{"formula": "filled beta-cristobalite-type CsTaN2", "sg": "Fd-3m", "xc": "N12-SX", "theoretical bandgap [eV]": 3.26, "lab value": "band gap 2.2 eV (powder, diffuse reflectance)"}
{"formula": "rhombohedral NbAu3", "sg": "R-3m, no. 166", "xc": "HSEsol", "remark": "doubtful: it relaxed to a cell whose proportions differ from the given one's by over 8%", "theoretical bandgap [eV]": 0.00}
{"formula": "monoclinic Ag2B2Te3Se", "sg": "C2, no. 5", "xc": "MGGAC", "theoretical bandgap [eV]": 1.72}
{"formula": "rhombohedral InGa5BSb7", "sg": "R3m, no. 160", "xc": "HSE12s", "theoretical bandgap [eV]": 0.00}
{"formula": "chalcopyrite CuBS2", "case": "under uniaxial strain of +1% in the [110] direction", "xc": "DFT-HSE06", "theoretical bandgap [eV]": 2.74, "lab value": "unstrained CuBS2 (I-42d): band gap 3.61 eV (powder, UV-Vis diffuse reflectance)"}
{"formula": "ZrAgGa2", "sg": "P4/mmm", "case": "+3% biaxial strain in the (001) plane, other dimensions held", "xc": "DFT (LDA)", "theoretical bandgap [eV]": 0.00}
{"formula": "trigonal AlB5N6", "sg": "P3m1, no. 156", "case": "at 10 GPa", "xc": "GFN1-xTB (tight binding)", "theoretical bandgap [eV]": 0.90}
{"formula": "trigonal MgLaAu2Zn2", "sg": "P-3m1, no. 164", "xc": "DFT (LDA)", "theoretical bandgap [eV]": 0.00}
{"formula": "Nb4AuC2S", "sg": "P-6m2", "xc": "PBEsol+DMFT", "theoretical bandgap [eV]": 0.00}
{"formula": "monoclinic Ga2S2Te", "sg": "Cc, no. 9", "xc": "evGW0@PBEsol", "theoretical bandgap [eV]": 2.96}
{"formula": "cubic MgPtNiAl", "sg": "F-43m, no. 216", "xc": "PBEsol+DMFT", "theoretical bandgap [eV]": 0.00}
{"formula": "trigonal ordered In0.5Ga0.5P", "sg": "P3m1, no. 156", "case": "at 1.5 GPa", "xc": "DFT (LDA)", "theoretical bandgap [eV]": 0.71, "lab value": "In0.5Ga0.5P (alloy, F-43m) at ambient pressure: band gap 1.9 eV (295 K)"}
{"formula": "MgCdSTe", "sg": "R3m", "case": "+2% biaxial strain in the (0001) plane", "xc": "GLLB-SC", "theoretical bandgap [eV]": 2.24}
{"formula": "monoclinic In2O3", "sg": "C2/m, no. 12", "case": "in the unit cell of Sc2O3", "xc": "DFT-HSE06", "theoretical bandgap [eV]": 2.78, "lab value": "unstrained In2O3 (Ia-3): band gap 2.6 eV (298 K, indirect)"}
{"formula": "monoclinic HfTaZrSi6", "sg": "P2, no. 3", "xc": "DFT-HSE06", "theoretical bandgap [eV]": 0.00}
{"formula": "orthorhombic In2Ga3N2As3", "sg": "Imm2, no. 44", "xc": "DFT-HSE06", "theoretical bandgap [eV]": 0.00}